Simulation summary

AgCd2AlTe4 [I-42m] | DFT-HSE06 | length of lattice vector a: 6.477 Å | c lattice constant: 12.61 Å | theoretical density: 5.465 g cm⁻³ | mean NN distance: 2.707 Å | minimum first-shell coordination distance d_min of Cd: 2.836 Å | maximum first-shell bond length around cadmium: 2.836 Å
rhombohedral Mg2Sc2Pt3 [R-3m, No. 166] | DFT-r2SCAN | length of lattice vector a: 4.573 Å | c lattice constant: 21.48 Å | theoretical density: 9.269 g cm⁻³ | mean NN distance: 2.704 Å
orthorhombic TaRh2 [Cmcm, No. 63], -1.2% biaxial strain in the (010) plane | DFT-r2SCAN | length of lattice vector a: 3.756 Å | cell length b: 12.20 Å | c lattice constant: 3.885 Å | theoretical density: 14.43 g cm⁻³ | mean NN distance: 2.657 Å | minimum first-shell coordination distance d_min of Ta: 2.630 Å
Zr3S2Se4 [R3], +1% uniaxial strain along [0001] | r²SCAN+D3(BJ) | length of lattice vector a: 6.485 Å | c lattice constant: 18.43 Å | theoretical density: 4.849 g cm⁻³ | mean NN distance: 2.617 Å | minimum first-shell coordination distance d_min of Se: 2.688 Å | maximum first-shell bond length around selenium: 2.696 Å
monoclinic Al3P2As [Cm, No. 8] | DFT-r2SCAN | length of lattice vector a: 20.36 Å | cell length b: 3.922 Å | c lattice constant: 6.789 Å | theoretical density: 2.830 g cm⁻³ | mean NN distance: 2.384 Å | lattice parameter β (conventional cell): 109.4 degrees
hexagonal AuZn5 [P-62m, No. 189], at 7.5 GPa | DFT-r2SCAN | length of lattice vector a: 4.693 Å | c lattice constant: 4.306 Å | theoretical density: 10.59 g cm⁻³ | mean NN distance: 2.654 Å | minimum first-shell coordination distance d_min of Au: 2.690 Å | maximum first-shell bond length around gold: 2.710 Å
rhombohedral Hf2WAl3 [R-3m, No. 166] | DFT-r2SCAN | length of lattice vector a: 5.258 Å | c lattice constant: 13.10 Å | theoretical density: 9.876 g cm⁻³ | mean NN distance: 2.783 Å
KIrF6 [R-3m] | DFT-r2SCAN | length of lattice vector a: 7.567 Å | c lattice constant: 7.266 Å | theoretical density: 4.774 g cm⁻³ | mean NN distance: 2.007 Å
orthorhombic SrPtGe3 [Fmm2, No. 42] | DFT-r2SCAN | length of lattice vector a: 6.412 Å | cell length b: 6.365 Å | c lattice constant: 10.10 Å | theoretical density: 8.066 g cm⁻³ | mean NN distance: 2.660 Å | Pt–neighbour distance averaged over the 5 closest atoms: 2.502 Å
tetragonal Sn3Si7 [I-4m2, No. 119], at 0.5 GPa | DFT-r2SCAN | length of lattice vector a: 4.051 Å | c lattice constant: 29.09 Å | theoretical density: 3.846 g cm⁻³ | mean NN distance: 2.465 Å | minimum first-shell coordination distance d_min of Sn: 2.556 Å | maximum first-shell bond length around tin: 2.734 Å
cubic TiO2 [Fd-3m, No. 227] | DFT-r2SCAN | length of lattice vector a: 8.346 Å | theoretical density: 1.825 g cm⁻³ | mean NN distance: 1.807 Å | Ti–neighbour distance averaged over the 4 closest atoms: 1.807 Å [expt.: TiO2 (phase not stated): density = 4170 kg/m³ (rhombic form)]
orthorhombic CaLaNi2Si4 [Amm2, No. 38] | DFT-r2SCAN | length of lattice vector a: 4.009 Å | cell length b: 4.158 Å | c lattice constant: 16.69 Å | theoretical density: 4.880 g cm⁻³ | mean NN distance: 2.513 Å | minimum first-shell coordination distance d_min of Si: 2.288 Å
trigonal GaGeO3 [P-31m, No. 162] | DFT-r2SCAN | length of lattice vector a: 4.956 Å | c lattice constant: 5.845 Å | theoretical density: 5.085 g cm⁻³ | mean NN distance: 1.823 Å | minimum first-shell coordination distance d_min of O: 1.786 Å | maximum first-shell bond length around oxygen: 1.971 Å
triclinic SO2 [P1, No. 1], at 2 GPa | HSE06+D3 | length of lattice vector a: 3.784 Å | cell length b: 4.746 Å | c lattice constant: 5.826 Å | theoretical density: 2.191 g cm⁻³ | mean NN distance: 1.422 Å | minimum first-shell coordination distance d_min of S: 1.419 Å [expt.: SO2 (phase not stated) at ambient pressure: density = 1.928 g/cm³ (82 K)]
trigonal Ba3SrTa2O9 [P-3m1, No. 164], +1% biaxial strain in the (0001) plane | DFT-r2SCAN | length of lattice vector a: 6.021 Å | c lattice constant: 7.480 Å | theoretical density: 7.109 g cm⁻³ | mean NN distance: 2.188 Å | minimum first-shell coordination distance d_min of Ba: 2.935 Å | maximum first-shell bond length around barium: 3.015 Å [expt.: unstrained Ba3SrTa2O9 (P-3m1): a = 5.95, c = 7.47 Å (powder)]
trigonal Si3GeSn2 [P3m1, No. 156], -0.75% biaxial strain in the (0001) plane | DFT-HSE06 | length of lattice vector a: 4.108 Å | c lattice constant: 10.19 Å | theoretical density: 4.398 g cm⁻³ | mean NN distance: 2.468 Å | minimum first-shell coordination distance d_min of Ge: 2.486 Å | maximum first-shell bond length around germanium: 2.653 Å
sulvanite Cu3NbTe4 [P-43m, No. 215] | DFT-r2SCAN | length of lattice vector a: 5.962 Å | theoretical density: 6.220 g cm⁻³ | mean NN distance: 2.611 Å [expt.: a = 5.923 Å (powder)]
hexagonal PtAgZn6 [P-6m2, No. 187] | DFT-PBEsol | length of lattice vector a: 5.438 Å | c lattice constant: 4.405 Å | theoretical density: 10.23 g cm⁻³ | mean NN distance: 2.703 Å
InGa2P3 [I-4m2], -3% biaxial strain in the (001) plane | DFT-r2SCAN | length of lattice vector a: 3.833 Å | c lattice constant: 17.34 Å | theoretical density: 4.527 g cm⁻³ | mean NN distance: 2.374 Å | minimum first-shell coordination distance d_min of Ga: 2.346 Å | maximum first-shell bond length around gallium: 2.355 Å
AuInSe2 [C2] | DFT-PBEsol | length of lattice vector a: 6.125 Å | cell length b: 6.028 Å | theoretical density: 7.637 g cm⁻³ | mean NN distance: 2.489 Å | lattice parameter β (conventional cell): 91.12 degrees
Zr2CrN [R-3m] | DFT-r2SCAN | length of lattice vector a: 3.226 Å | c lattice constant: 22.39 Å | theoretical density: 6.135 g cm⁻³ | mean NN distance: 2.467 Å
Cd3Zn4Se7 [R3m], +2% biaxial strain in the (0001) plane | DFT-HSE06 | length of lattice vector a: 4.239 Å | c lattice constant: 70.88 Å | theoretical density: 5.201 g cm⁻³ | mean NN distance: 2.527 Å | minimum first-shell coordination distance d_min of Cd: 2.630 Å | maximum first-shell bond length around cadmium: 2.655 Å
trigonal Ca2Au2PSb [P3m1, No. 156], at 2 GPa | DFT-r2SCAN | length of lattice vector a: 4.450 Å | c lattice constant: 7.865 Å | theoretical density: 7.717 g cm⁻³ | mean NN distance: 2.767 Å | minimum first-shell coordination distance d_min of P: 2.574 Å | maximum first-shell bond length around phosphorus: 2.574 Å
cubic ZrFeRhGa [F-43m, No. 216], at 12 GPa | DFT-r2SCAN | length of lattice vector a: 6.040 Å | theoretical density: 9.637 g cm⁻³ | mean NN distance: 2.615 Å | minimum first-shell coordination distance d_min of Fe: 2.615 Å | maximum first-shell bond length around iron: 2.615 Å | volumetric strain: -5.363 %